Calculated properties

We ran PBE on NiPt [R-3m] and found that its density of states within about 0.2 eV of the Fermi level is 1.405 states/eV per atom, its mean Fermi velocity is 3.422 10⁵ m/s, its spin polarisation near the Fermi level is -64.41 % and its largest spin moment on one atom is 0.806 μB. Measurements on Ni0.5Pt0.5 (alloy, Fm-3m) find an ordered moment of 0.28 μB (for Ni, magnetic diffuse neutron scattering).
When Al₆TiTa [P-6m2, hexagonal] is calculated with PBEsol, the density of states within about 0.2 eV of the Fermi level is 0.603 states/eV per atom.
We ran PBE on YSc [P-6m2] (-2.4% biaxial strain in the (0001) plane) and found that its density of states within about 0.2 eV of the Fermi level is 2.024 states/eV per atom, its mean Fermi velocity is 2.173 10⁵ m/s, its energy relative to the unstrained cell is 10.52 meV/atom and its mean in-plane stress, positive in tension is -2.520 GPa.
We ran LDA on BiAlNb₆ [Pm-3, cubic] and found that its density of states within about 0.2 eV of the Fermi level is 1.239 states/eV per atom.